First-principles data

As measured, unstrained Cu2NiSnSe4 (I-4) has a band gap of 1.1 eV (powder, diffuse reflectance).
Q: What does GGA-PBEsol give for kesterite-type Cu₂NiSnSe₄ (+1% (110) biaxial strain)?
A: The calculated band-gap energy is 0.00 eV.

Q: What does GGA-PBEsol give for La₄TiCAs₄ (space group No. 187) (pressure: 6 GPa)?
A: The calculated band-gap energy is 0.00 eV.

Q: What does r²SCAN give for Ga₅N₂Sb₂As (space group No. 5) (remark: doubtful: so small a gap may close between the k-points)?
A: The calculated band-gap energy is 0.04 eV.

Experimentally, unstrained SiO2 (quartz, P3121) has a band gap of 9.0 eV (approximate).
Task: estimate the HSE06+D3(BJ) result for α-quartz SiO₂ (-0.75% (0001) biaxial strain).
Answer: calculated band-gap energy 7.47 eV

Task: estimate the GGA-PBEsol result for NbZrV₂Si₄ (space group No. 25).
Answer: calculated band-gap energy 0.00 eV

Q: What does GGA-PBEsol give for Cs₄InNbBr₁₂ (space group No. 166) (-0.8% [112̄0] uniaxial strain)?
A: The calculated band-gap energy is 0.48 eV.

Task: estimate the GGA-PBEsol result for YSc₂InN₄ (space group No. 119) (+1.6% strain along the [110] axis, no transverse cell relaxation).
Answer: calculated band-gap energy 0.64 eV

Measurements on Si0.8C0.2 (alloy, amorphous) find a band gap of 2.0 eV (film, plasma-deposited from SiH4 and C2H4).
Q: What does HSE06@PBE give for CSi₄ (space group No. 5)?
A: The calculated band-gap energy is 1.04 eV.

Task: estimate the PBE0 result for MgMnTe₂ (space group No. 156) (remark: not the ground state).
Answer: calculated band-gap energy 3.10 eV

Q: What does DFT-LDA give for PbZnSe₂ (space group No. 186)?
A: The calculated band-gap energy is 0.58 eV.

Task: estimate the WC result for CsBSe₃ (space group No. 14) (-3% [010] uniaxial strain).
Answer: calculated band-gap energy 1.62 eV

Measurements on InSb (ZnS type, F-43m) find a band gap of 0.17 eV (298 K).
Task: estimate the r²SCAN result for InSb (space group P4/nmm).
Answer: calculated band-gap energy 0.00 eV

Task: estimate the HSE result for Na₂AgBi₃S₆ (space group No. 12) (remark: doubtful: the step to a band edge, which was taken from another method's bands, may not hold here).
Answer: calculated band-gap energy 1.57 eV

Task: estimate the DFT-LDA result for Cs₃As (space group No. 225) (pressure: 2 GPa).
Answer: calculated band-gap energy 0.54 eV

Q: What does DFT-LDA give for HfWO4 (space group Pc)?
A: The calculated band-gap energy is 0.00 eV.

Q: What does GGA-PBE give for Ta₂As₃ (space group No. 62)?
A: The calculated band-gap energy is 0.00 eV.

Task: estimate the RPBE result for Al₂AsSb (space group No. 115).
Answer: calculated band-gap energy 0.80 eV

Task: estimate the GW (G0W0@PBEsol) result for GaBP₂ (space group No. 115).
Answer: calculated band-gap energy 1.08 eV

Q: What does GGA-PBE give for InAl₃SbAs₃ (space group No. 8)?
A: The calculated band-gap energy is 0.92 eV.

Q: What does BLYP give for Pt₃Ni₅Ge₃Si₅ (space group No. 6) (+1% (001) biaxial strain)?
A: The calculated band-gap energy is 0.00 eV.

Task: estimate the GGA-PBEsol result for Mn3SeTe2 (space group P-3m1).
Answer: calculated band-gap energy 0.00 eV

Q: What does GW (G0W0@PBE) give for HfZrO₄ (space group No. 115)?
A: The calculated band-gap energy is 5.85 eV.

Q: What does r²SCAN give for Pb₂SnGeS₆ (space group No. 38)?
A: The calculated band-gap energy is 1.67 eV.

Measurements on InP (F-43m) find a band gap of 1.35 eV (cubic (-43m)).
Q: What does GW (G0W0@PBE) give for InP?
A: The calculated band-gap energy is 1.02 eV.